First-principles data

Q: What does DFT (LDA) give for spinel CdIn2O4 (Fd-3m, cubic)?
A: The volume per atom is 13.4 Å3/atom.
Experimentally, it has a volume of 13.75 Å³/atom (diffraction).

Task: estimate the RPBE result for inverse spinel CuFe2O4 (Imma).
Answer: volume per atom 11.1 Å3/atom

Q: What does revTPSS give for Tl2Hg3Te4 (C2/c, monoclinic)?
A: The lattice parameter along the a axis is 12.696 Å, the lattice constant b is 7.432 Å, the c is 13.680 Å and the beta is 117.49 deg.

Task: estimate the BLYP result for ZnSnSb2 (I-42d).
Answer: formation enthalpy -0.12 eV atom⁻¹

Q: What does DFT-PBE give for Ti3O5(OH)2 (C2/m, monoclinic)?
A: The lattice parameter along the a axis is 16.340 Å, the lattice constant b is 3.762 Å, the c is 9.528 Å and the beta is 99.66 deg.

Task: estimate the vdW-DF-cx result for rock salt GdAs.
Answer: spin moment at the Gd site 6.94 μ_B

Task: estimate the DFT-HSE06 result for A15 V3Ge.
Answer: calculated energy band gap 0.00 eV
As measured, it has a band gap of 0 eV (A15, a metal, no gap).

Q: What does DFT-HSE06 give for Gd4GaSbS9 (Aea2, orthorhombic)?
A: The formation enthalpy is -1.71 eV atom⁻¹.

Q: What does LC-ωPBE give for IrSe2 (Pnma, orthorhombic) (on the r2SCAN structure)?
A: The calculated lowest direct bandgap is 5.17 eV.

Task: estimate the r²SCAN+D4 result for Mn3Al2Si3O12 (Ia-3d).
Answer: volume per atom 9.7 Å3/atom
As measured, it has a volume of 9.81 Å³/atom (348 K, diffraction).

Q: What does vdW-DF-cx give for Na2SO3 (P-3)?
A: The formation enthalpy is -1.75 eV atom⁻¹.
When it is measured, the formation enthalpy is -1100.8 kJ/mol (298 K).

Task: estimate the r²SCANh result for Dy2O3 (Ia-3, cubic) (remark: 4f levels left out).
Answer: calculated lowest direct bandgap 5.33 eV
Experimentally, it has a band gap of 4.8 eV.

Task: estimate the DFT-PBEsol result for La10OSe14 (I41/acd, tetragonal).
Answer: volume per atom 25.9 Å3/atom
In the lab, it shows a volume of 26.70 Å³/atom (293 K, diffraction).

Task: estimate the r²SCAN-L result for Pd3P2S8 (P-3m1, trigonal).
Answer: formation enthalpy -0.37 eV atom⁻¹

Task: estimate the LC-ωPBE result for cubic perovskite CsSnCl3 (on the r2SCAN+rVV10 structure).
Answer: calculated lowest direct bandgap 5.16 eV
Experiment gives it a band gap of 2.83 eV (cubic perovskite, powder, 300 K, UV-visible diffuse reflectance).

Q: What does DFT-PBEsol give for Sb2O3 (Fd-3m, cubic)?
A: The lattice parameter along the a axis is 11.062 Å.
Measurements on it find a = 11.152 Å (senarmontite, cubic, 299 K).